Computed values

formula & space group & case & theory & remark & highest optical phonon frequency at Γ [cm⁻¹] & experiment \\
\hline
hexagonal ZnRuNb & P63/mmc & - & HSE06 hybrid DFT & without LO-TO splitting & 277 & - \\
Sc2GaAl3 & Pmm2 & - & GGA-PBEsol & without LO-TO splitting & 402 & - \\
L12 Rh3Ti & - & - & HSE06 hybrid DFT & without LO-TO splitting & 232 & - \\
orthorhombic ordered W0.5Mo0.5Pt & Pmmm & - & PET-OMat-S (machine-learned potential) & without LO-TO splitting & 189 & - \\
cubic CuAt & F-43m & - & DFT-LDA & without LO-TO splitting & 138 & - \\
Hf2ZnN & R-3m & +2.4% biaxial strain in the (0001) plane & GGA-PBEsol & without LO-TO splitting & 516 & - \\
monoclinic AgY3O6 & P2/m & - & GGA-PBEsol & without LO-TO splitting & 663 & - \\
monoclinic BiSbSTe2 & Cm & [010] axis strained by +2%, remaining dimensions unchanged & r²SCAN+D3(BJ) & without LO-TO splitting & 213 & - \\
orthorhombic BiSnHgSb & I212121 & - & PET-OMat-S (machine-learned potential) & without LO-TO splitting & 157 & - \\
monoclinic ZnMg3O2S2 & C2 & - & r2SCAN meta-GGA & without LO-TO splitting & 515 & - \\
rhombohedral Al7As2Sb5 & R3m & - & GGA-PBEsol & without LO-TO splitting & 359 & - \\
hexagonal Au2TiMg & P63/mmc & - & GGA-PBEsol & without LO-TO splitting & 323 & - \\
TlCuS & P4/nmm & on the lattice of TlCuSe & r²SCAN+rVV10 & without LO-TO splitting & 255 & - \\
Zn2HgSeTe2 & Cm & - & GGA-PBEsol & without LO-TO splitting & 208 & - \\
cubic OsSrK2O6 & Fm-3m & - & r2SCAN meta-GGA & without LO-TO splitting & 865 & - \\
wurtzite-derived BeSiN2 & - & +1.6% (001) biaxial strain, out-of-plane dimension fixed & r2SCAN meta-GGA & without LO-TO splitting & 925 & - \\
hexagonal GaTe & P63/mmc & - & r²SCAN+D3(BJ) & without LO-TO splitting & 288 & GaTe (P63/mmc): highest zone-centre phonon 287 cm⁻¹ (by Raman spectroscopy, on a film) \\
black P & Cmce & +1.5% [100]/[001] shear strain & optPBE-vdW & without LO-TO splitting & 451 & unstrained P (orthorhombic A17 black phosphorus, Cmce): highest zone-centre phonon 467 cm⁻¹ (Raman) \\
beta-GaSe & P63/mmc & - & PET-OMat-S+D3(BJ) (machine-learned potential) & without LO-TO splitting & 300 & highest zone-centre phonon 306.4 cm⁻¹ (hexagonal layered (beta), single crystal, Raman scattering) \\
hexagonal HgSnSeTe & P-6m2 & - & r²SCAN+rVV10 & without LO-TO splitting & 148 & - \\
tetragonal RuMoTaV & P4mm & - & GGA-PBEsol & without LO-TO splitting & 308 & - \\
monoclinic CdZn5MgO7 & Cm & - & GGA-PBEsol & without LO-TO splitting & 577 & - \\
RbCl2F & P4/mmm & +1% uniaxial strain along [100] & GGA-PBEsol & without LO-TO splitting & 442 & - \\
trigonal GeV2S4Se2 & P-3m1 & - & rVV10 & without LO-TO splitting & 385 & - \\